BiBr6Li2Na (space group R-3), +2.25% biaxial strain in the (0001) plane by r²SCAN+SOC => volume 30.0 Å³ per atom
AlAsB3Sb3 (space group R3m) by HSE06 => volume 19.3 Å³ per atom
Ga6PAs3Sb2 (space group P-4m2) by PBEsol => volume 24.1 Å³ per atom
chalcopyrite silver gallium telluride, -3% biaxial strain in the (110) plane by r2SCAN => volume 29.7 Å³ per atom [lab value: unstrained AgGaTe2 (I-42d): volume 29.51 Å³/atom (diffraction)]
orthorhombic copper germanium selenide (space group Imm2) by r2SCAN => volume 21.6 Å³ per atom [lab value: Cu2GeSe3 (Cc): volume 21.48 Å³/atom (293 K, diffraction)]
BaAg3Ga (space group I4mm) by r²SCAN-L => volume 24.5 Å³ per atom
Nb6VZn (space group I4/mmm) by PET-OMat-S (machine-learned potential) => volume 17.4 Å³ per atom
CdPdRhZn (space group F-43m) by HSE06 => volume 15.2 Å³ per atom